Simulation summary

Formula & Space group & System & Method & Remark & Result & experiment \\
\hline
InBN$_2$ & P3m1 & - & HSEsol & - & calculated band gap 1.89 eV & - \\
W2S3Se & P-3m1 & -1.2% biaxial strain in the (0001) plane & PBE+D3(BJ) & - & strain component in the direction normal to (0001) 0.402 % & - \\
ordered Ga$_{0.5}$Al$_{0.5}$Sb & F$\bar{4}$3m & - & LAK & doubtful: it includes the strain energy of another functional's geometry & relative energy E$_{rel}$ (reference: P$\bar{4}$m2 ordering) -0.848 meV atom⁻¹ & - \\
Cd$_2$TiSnO$_6$ & R3 & under biaxial strain of +1.6% in the (0001) plane, other dimensions fixed & r²SCAN & doubtful & strain energy per atom 8.076 meV atom⁻¹ & - \\
KNa2Cl3 & Immm & - & GGA-PBEsol & - & calculated smallest direct gap 4.882 eV & - \\
LiAgClBr & P4/mmm & -2.4% (100) biaxial strain & revTPSS & - & calculated band gap 1.09 eV & - \\
SnGeSb$_4$S$_8$ & - & atomically thin sheet & HSE06@PBE & doubtful: the step to a band edge, which was taken from another method's bands, may not hold here & calculated smallest direct gap 0.658 eV & - \\
CaZn3O4 & Amm2 & - & GGA-PBEsol & doubtful & static relative permittivity 9.3 & - \\
NbNiAl$_2$ & I$\bar{4}$m2 & -1.5% (001) biaxial strain & GGA-PBEsol & - & unit-cell parameter a 3.717 angstrom; lattice constant c 8.239 angstrom; calculated density 5.998 g cm⁻³; mean NN distance 2.628 angstrom; distance from nickel to the closest atom in its first coordination shell 2.628 angstrom; d$_{max}$ from Ni to its first coordination shell 2.774 angstrom & - \\
Se5S & P1 & +1% uniaxial strain along [001] & GW (G₀W₀@PBE) & - & calculated smallest direct gap 1.990 eV & - \\
SiO$_2$ (silica) & Ima2 & - & GGA-PBE & - & V/N 17.8 Å^3/atom & SiO2 (P3221): volume 12.56 Å³/atom (diffraction) \\
ordered MoSe$_{1.5}$Te$_{0.5}$ & P3m1 & +1.5% (0001) biaxial strain & PBE+D3(BJ) & without LO-TO splitting & highest Γ-point phonon frequency 338 cm⁻¹ & - \\
Mg$_6$SeTe$_5$ & P3m1 & - & revPBE+D3(BJ) & - & calculated band gap 2.16 eV & - \\
Cs2S & P63/mmc & - & GGA-PBEsol & - & formation energy per atom -1.01 eV atom⁻¹ & Cs2S (Pnma): formation enthalpy -360 kJ/mol (298 K) \\
Cs$_2$SnBr$_6$ (cesium hexabromostannate) & Fm$\bar{3}$m & - & GGA-PBE & - & V/N 39.5 Å^3/atom & - \\
PbCd$_5$S$_2$Se$_4$ & Cm & -1.5% strain applied along the [010] axis & r²SCAN & doubtful & m$_h$* (harmonic average over directions) 1.108 m_e & - \\
Cu2CN2 & I4/mmm & -2.25% biaxial strain in the (100) plane & vdW-DF-cx & - & strain energy per atom 3.951 meV atom⁻¹; avg. in-plane stress (+ = tension) -2.663 GPa & - \\
ZrGe$_3$O$_8$ & C222 & +0.5% (001) biaxial strain & rigid-ion Morse (force field) & - & strain energy per atom 0.555 meV atom⁻¹; avg. in-plane stress (+ = tension) 1.576 GPa & - \\
LaLi$_2$Al$_3$ & P6/mmm & - & GGA-PBEsol & - & lowest Γ-point phonon frequency excluding acoustic modes (imaginary reported as negative) 112.0 cm⁻¹ & - \\
B2 AlRu & Pm-3m & - & RPBE & - & formation energy per atom -0.63 eV atom⁻¹ & formation enthalpy -109 kJ/mol (calorimetry) \\
GaN (gallium nitride) & P6$_3$/mmc & - & GGA-PBEsol & without LO-TO splitting & highest Γ-point phonon frequency 595 cm⁻¹ & GaN (F-43m): highest zone-centre phonon 552 cm⁻¹ \\
La$_2$Os$_2$Co & Cmce & - & GGA-PBE & - & calculated E$_g$ sampled on the k-grid (possibly larger than the full-zone gap, set to 0 when less than 0.1 eV) 0.00 eV & - \\
Cs₂NaAlCl₆ & Fm3̄m & - & PET-MAD-S 1.6 (machine-learned potential) & - & arithmetic mean of the Voigt and Reuss shear moduli 14.63 GPa; VRH Young's modulus 36.28 GPa; stiffness matrix element C11 41.41 GPa; stiffness matrix element C12 14.21 GPa; stiffness matrix element C44 15.35 GPa; isotropic Poisson ratio (VRH) 0.240 & - \\
ordered Ga$_{0.5}$Al$_{1.5}$O$_3$ & R3 & - & GGA-PBE & - & stiffness matrix element C33 413.3 GPa; stiffness matrix element C44 110.4 GPa; isotropic Poisson ratio (VRH) 0.260; speed of sound (longitudinal, polycrystalline) 9.313 km/s; speed of sound (shear waves, polycrystal) 5.307 km/s; θ$_D$ from elastic constants 842.1 K & - \\
TiNbSi$_2$ & P4/mmm & - & r²SCAN & - & V/N 16.8 Å^3/atom & - \\
Zn₂AsBr & R3m & - & LDA & - & stiffness matrix element C44 9.20 GPa & - \\
BiF3 & P63/mmc & - & PBE+D3(BJ) & - & energy difference ΔE with respect to the Pnma phase 45.01 meV atom⁻¹ & - \\
K$_2$TaNbO$_6$ & R3m & -1.5% (11$\bar{2}$0) biaxial strain & GGA-PBE & - & V/N 13.0 Å^3/atom & - \\
Li$_3$CuC$_2$O$_6$ & C2/m & at p = 12 GPa & PET-OMAD-S (machine-learned potential) & - & V/N 8.0 Å^3/atom & - \\
SiGa & F$\bar{4}$3m & - & GGA-PBEsol & - & formation energy per atom 0.32 eV atom⁻¹ & - \\
Ge$_2$PbSiN$_4$ & I$\bar{4}$ & - & GGA-PBEsol & - & formation energy per atom -0.01 eV atom⁻¹ & - \\
La$_2$WTe$_6$ & R$\bar{3}$ & at p = 1.5 GPa & GGA-PBE & - & V/N 30.3 Å^3/atom & - \\